Simulation summary

## strontium manganese oxide (SrMn4O8) [R-3m]
PBE+U results
net magnetic moment μ: 1.08 μB per atom

## Cd2SeSO8 [Amm2], ε_biax = +1.6% in the (001) plane
PBE results
unit-cell parameter a: 7.474 Å
unit-cell parameter b: 5.649 Å
c-axis length: 8.406 Å
volumetric mass density: 4.341 g/cm3
average nearest-neighbor distance: 1.695 Å
distance from selenium to the closest atom in its first coordination shell: 1.661 Å

## Mg-Al-Sn compound Mg6AlSn [P-6m2], ε_biax = +2.25% in the (11-20) plane
SevenNet-l3i5 (machine-learned potential) results
mean atomic volume: 22.3 Å³/atom

## Ge2SSe [Amm2]
LDA results
remark: doubtful: it includes the strain energy of another functional's geometry
ΔH_f: -0.19 eV per atom

## B3Sb2As [Imm2]
PBEsol results
remark: without LO-TO splitting
top zone-centre optical mode: 671 cm-1

## In3PAsSb [Imm2], ε_biax = -0.75% in the (100) plane
PBE results
mean atomic volume: 30.4 Å³/atom

## monoclinic Fe3Se4 [C2/m], ferromagnetic configuration
r2SCAN results
net magnetic moment μ: 0.98 μB per atom
measured: Fe3Se4 (C2/m): saturation moment per atom = 0.09857 μB (experimental value quoted from Adachi 1961)

## Rh2O3(II)-type In2O3, ε_biax = -1.5% in the (100) plane
PBE results
electron effective mass: 0.13 m₀
measured: unstrained In2O3 (Ia-3): electron mass = 0.3 m_e (density-of-states)